## cubic perovskite KMgF₃
r2SCAN results
volume: 12.5 Å³/atom
experiment: volume 12.67 Å³/atom (diffraction)

## chalcopyrite-type ZnSnSb₂
PBE results
bulk elastic modulus: 42 GPa
experiment: bulk modulus 52.6 GPa (polycrystal, from pulse-echo speeds of sound extrapolated to zero porosity)

## iron pyrite (FeS₂), at 10 GPa
PBEsol results
bulk elastic modulus: 229 GPa
experiment: FeS2 (pyrite, Pa-3) at ambient pressure: bulk modulus 147.5 GPa

## TaWMoP3 [P3m1]
PBE results
computed bandgap: 0.00 eV

## CuAl₆ [R-3, no. 148]
LDA results
density of states within about 0.2 eV of the Fermi energy: 0.371 states/eV per atom

## M'-YTaO₄
PET-OMAD-S (machine-learned potential) results
G_Hill: 71.02 GPa
polycrystalline Young's modulus (Hill): 183.7 GPa
VRH Poisson's ratio: 0.293
polycrystalline P-wave velocity: 5.640 km/s
aggregate shear-wave velocity V_S: 3.050 km/s
Debye temperature derived from elastic moduli: 441.4 K
experiment: YTaO4 (P2/c): Young's modulus 182 GPa (film, nanoindentation)

## Ru₄AlSi₃ [Im-3m, no. 229]
PBEsol results
formation energy from the elements: -0.74 eV per atom

## ordered Mg₀.₅Zn₀.₅O [P-6m2, no. 187], +2% biaxial strain in the (0001) plane
rigid-ion Morse (force field) results
E_strained − E_unstrained: 7.043 meV/atom
mean in-plane stress σ_∥ (positive = tensile): 4.839 GPa

## Hg2ZnS3 [P3m1]
PBEsol results
remark: without LO-TO splitting
highest phonon wavenumber at q = 0 (without LO–TO splitting): 318 cm-1

## cubic BP, at 3 GPa
PET-MAD-S 1.6 (machine-learned potential) results
lattice thermal conductivity at 300 K, averaged over x, y and z: 493.4 W/m-K
isotropic average of the lattice thermal conductivity tensor at 300 K in the absence of isotopic disorder: 545.9 W/m-K
experiment: BP (F-43m) at ambient pressure: thermal conductivity 490 W/(m K) (295 K, time-domain thermoreflectance)

## fluorite-type PtGa₂ [Fm-3m, no. 225]
WC results
density of states within about 0.2 eV of the Fermi energy: 0.383 states/eV per atom
mean Fermi velocity ⟨v_F⟩: 10.50 10⁵ m/s

## perovskite Ti₃AlC, -2.25% biaxial strain in the (001) plane
PET-OMAD-S (machine-learned potential) results
E_strained − E_unstrained: 16.61 meV/atom
mean in-plane stress σ_∥ (positive = tensile): -8.658 GPa

## beta-SrCN₂, +1.6% biaxial strain in the (0001) plane
PET-OMAD-S (machine-learned potential) results
lattice thermal conductivity at 300 K, averaged over x, y and z: 7.959 W/m-K
κ_lat ⊥ c at 300 K: 7.977 W/m-K
c-axis component of the lattice thermal conductivity tensor at 300 K: 7.923 W/m-K
isotropic average of the lattice thermal conductivity tensor at 300 K in the absence of isotopic disorder: 7.988 W/m-K

## zinc-blende GaAs [F-43m], -1.5% uniaxial strain along [110]
GW (G₀W₀@PBEsol) results
computed direct gap E_g,dir: 1.282 eV
experiment: unstrained GaAs (sphalerite, F-43m): band gap 1.42 eV (298 K)

## LaHg₂ [P6/mmm, no. 191]
PBEsol results
Debye temperature derived from elastic moduli: 176.3 K

## In₃N₂As [P3m1, no. 156]
PBEsol results
electrical resistivity at 300 K: 58.7 μΩ-cm

## 3C-SiC [F-43m, no. 216]
vdW-DF-cx results
average electron effective mass: 0.29 m₀
experiment: electron mass 0.31 m_e (zincblende)

## hexagonal WC [P-6m2]
PET-OMat-S (machine-learned potential) results
remark: without LO-TO splitting
highest phonon wavenumber at q = 0 (without LO–TO splitting): 613 cm-1

## PbSnSSe [R3m]
PBEsol results
bulk elastic modulus: 57 GPa

## cubic Cs₂AgSbCl₆, +1.2% biaxial strain in the (111) plane
GLLB-SC results
hole effective mass (harmonic mean over directions): 0.472 m₀

## FeSi-type PtAl, at 5 GPa
PET-OMAD-S (machine-learned potential) results
bulk elastic modulus: 208 GPa

## B2 RuAl [Pm-3m]
PBEsol results
formation energy from the elements: -0.63 eV per atom
experiment: formation enthalpy -124.1 kJ/mol (powder, direct synthesis calorimetry)

## wurtzite CdS [P6₃mc, no. 186]
LDA results
remark: doubtful: it includes the strain energy of another functional's geometry
formation energy from the elements: -0.69 eV per atom
experiment: formation enthalpy -161.9 kJ/mol (hexagonal)

## WSTe [F-43m, no. 216]
PET-OMAD-S (machine-learned potential) results
polycrystalline P-wave velocity: 3.370 km/s
aggregate shear-wave velocity V_S: 1.658 km/s
Debye temperature derived from elastic moduli: 198.4 K